Formula	Space group	System	Functional	Volume per atom [Å³ per atom]	observed
cubic Fr2TlInBr6	Fm-3m, No. 225	-	r²SCAN+SOC	39.5	-
orthorhombic Ba2NaO3	Immm, No. 71	-	DFT-PBEsol	18.0	-
InSnSb	F-43m	-	PBEsol+D3(BJ)	29.9	-
monoclinic Cd5ZnTe4Se2	Cm, No. 8	-	Stillinger-Weber (force field)	30.8	-
Ba2ZnH6	P-3m1	-	PBEsol+D3(BJ)	12.2	-
tetragonal MnFe2Co3	P4/mmm, No. 123	-	HISS	12.1	-
monoclinic TiSe2	P2_1/c, No. 14	-	MS0	21.1	TiSe2 (P-3m1): volume 21.60 Å³/atom (diffraction)
L12 ZrAl3	Pm-3m	at 12 GPa	DFT (LDA)	15.1	ZrAl3 (I4/mmm) at ambient pressure: volume 17.26 Å³/atom (diffraction)